[SevenNet-l3i5 (machine-learned potential)] La2AgGa10 (space group C2/m), Zn substituting for Ga (site 1 of 4), 1 in 40: substitutional energy = -0.1 eV
[DFT (r2SCAN)] Sc4Ru3Si (space group P4/mmm), (110) surface, 9.1 Å film: density of states within about 0.2 eV of the Fermi energy = 0.755 states/eV per atom
[r2SCAN+D3(BJ)+SOC] As4 Be1 Cd1 Si2 (space group I-4): calculated largest energy gap near the Fermi level = 1.348 eV, calculated ε(lowest unoccupied) − ε(highest occupied) = 1.348 eV
[hybrid DFT (HSE06)] strontium tungstate (SrWO4) (space group P2/c): calculated minimum direct band gap = 5.009 eV
[DFT (r2SCAN)] Si1 Ti2 (space group I4/mcm): formation energy = -0.7 eV per atom
[PET-MAD-S 1.6 (machine-learned potential)] Ca6 Ni1 Sb2 (space group P-62m), point defect Pb_Sb, 1 in 12: substitutional energy = 1.2 eV
[DFT (PBEsol)] Ag1 H4 K2 Tl1 (space group Imm2): formation energy = -0.1 eV per atom
[SevenNet-l3i5 (machine-learned potential)] As1 Be2 P1 Sr1 (space group I4mm): c44 = 16.14 GPa, polycrystalline Poisson's ratio ν (Hill average) = 0.329, polycrystalline P-wave velocity = 4.770 km/s, polycrystalline transverse sound velocity = 2.406 km/s, Debye characteristic temperature from elastic data = 307.4 K
[DFT (r2SCAN)] Hf5 S5 Se3 Te2 (space group Cm), point defect Se_Te⁰ (site 1 of 2), 30-atom cell, from the pure elements (remark: doubtful: it includes the strain energy of another functional's geometry): formation energy = -1.0 eV
[LAK] ordered Si0.5Sn0.5 (space group Pnnm), (010) surface, 12.7 Å film, hydrogen-capped: E_vac − E_CBM = 3.2 eV
[vdW-DF3-opt1] Li1 Se2 Tl1 (space group I-42d), (110) surface, 4.2 Å film: VBM depth below vacuum = 6.0 eV
[hybrid DFT (HSE06)] Co1 La1 Zn1 (space group P-62m), (10-10) surface, 18.2 Å film: workfunction = 2.6 eV
[DFT (r2SCAN)] Al1 In1 N4 Sc2 (space group P4mm), point defect Pb_Sc (site 2 of 2), 1 in 8: lattice parameter along the a axis = 3.197 angstrom, lattice parameter c = 8.906 angstrom, mean distance between the dopant and its 6 nearest neighbours = 2.416 angstrom, relative change in mean atomic volume = 2.875 %
[SevenNet-0 (machine-learned potential)] Ge1 Mg1 O6 Y2 (space group R-3): volume per atom = 11 Å³/atom
[SCAN] ordered W0.4Mo0.6N (space group P-6m2), point defect P_N (site 1 of 3), 6.67% P: density of states within about 0.4 eV of the Fermi energy = 0.469 states/eV per atom
[DFT (r2SCAN)] Br2 Cl2 Cs2 Pb1 (space group I4/mmm), (100) surface, 5.6 Å film: E_vac − E_CBM = 1.8 eV
[DFT (PBEsol)] V2AlN (space group P63/mmc): density of states within about 0.4 eV of the Fermi energy = 0.709 states/eV per atom
[DFT (PBEsol)] Co1 O6 Sc2 Sn1 (space group R3): largest local magnetic moment (spin contribution) = 2.517 μB
[DFT (r2SCAN)] Ag2 Cu7 (space group I4/mmm), (110) surface, 3.9 Å film: average nearest-neighbor distance = 2.450 angstrom, extent of the slab's atomic coordinates along the surface normal = 2.036 angstrom, shortest interatomic distance = 2.379 angstrom
[PET-OMat-S (machine-learned potential)] MnFeCo3PtNi2 (space group P2/m): polycrystalline transverse sound velocity = 2.774 km/s, Debye characteristic temperature from elastic data = 405.1 K
[DFT (r2SCAN)] Bi2 Cl1 O4 Yb1 (space group P4/mmm), point defect V_O⁰, 32-atom cell, from the pure elements: formation energy = -0.4 eV
[MACE-MPA-0 (machine-learned potential)] ordered BaSn0.75Ge2.25 (space group Cm): polycrystalline transverse sound velocity = 1.773 km/s, Debye characteristic temperature from elastic data = 196.4 K
[DFT (r2SCAN)] Cu1 In1 Pd2 (space group I4/mmm), point defect Pd_Cu⁰, 32-atom cell: density of states within about 0.4 eV of the Fermi energy = 0.262 states/eV per atom
[hybrid DFT (HSE06)] Fe2P2O7 (space group P21/c), (010) surface, 14.7 Å film: calculated electronic band gap = 3.5 eV
[DFT-LDA] Cu3 Ga4 In1 O8 (space group Pmm2), point defect Zn_Ga (site 1 of 2), 1 in 8 (remark: doubtful: it includes the strain energy of another functional's geometry): substitutional energy = 1.5 eV
[DFT (r2SCAN)] Co5NiS8 (space group F-43m), Au substituting for Ni, 1 in 4: density of states within about 0.4 eV of the Fermi energy = 0.574 states/eV per atom
[hybrid DFT (HSE06)] C4 Hf2 Nb1 Ti1 (space group R3m), (11-20) surface, 4.8 Å film (remark: doubtful: it includes the strain energy of another functional's geometry): surface energy σ = 3.9 J/m²
[DFT (PBEsol)] Cr1 Nb3 (space group Fm-3m), point defect V_Cr⁰, 32-atom cell, Nb-rich: formation energy = 3.0 eV
[DFT (r2SCAN)] ordered In0.25Al0.75As (space group P3m1), point defect V_Al⁰ (site 3 of 3), 32-atom cell (remark: doubtful: the moment doesn't fit the electron count, so bands are partly filled on this k-mesh): net spin magnetisation per cell = 1.558 μB, largest local magnetic moment (spin contribution) = 0.194 μB
[HSE12] Ge1 Nb1 Ti1 (space group P4/nmm), point defect Mg_Ti, 1 in 8: density of states within about 0.4 eV of the Fermi energy = 0.442 states/eV per atom
[hybrid DFT (HSE06)] nickel diphosphide (NiP2) (space group Pnnm), point defect Co_Ni, 1 in 8: substitutional energy = -0.3 eV
[PET-MAD-S 1.6+D3(BJ) (machine-learned potential)] K2AgVS4 (space group Fddd): volume per atom = 25 Å³/atom; vs experiment: volume = 26.18 Å³/atom (diffraction)